DFT results

Calculations on wolframite nickel tungstate with PBE+U yield a highest spin moment of any atom of 1.691 μ_B. Measurements on it find an ordered moment of 2.25 μB (single crystal, for Ni, single-crystal neutron diffraction).
Calculations on a 2D slab of rhombohedral MnBiSbTe4 (space group R3m) (1L nanosheet) with r2SCAN+rVV10 yield a highest spin moment of any atom of 4.317 μ_B.
Calculations on a (0001) slab of silver (ca. 14 Å thick, outermost silver exchanged for iron) with DFT (LDA) (remark: doubtful) yield a highest spin moment of any atom of 3.023 μ_B.
With LDA+U, we obtain for MnSe2O6 (space group P21/c) a highest spin moment of any atom of 2.999 μ_B.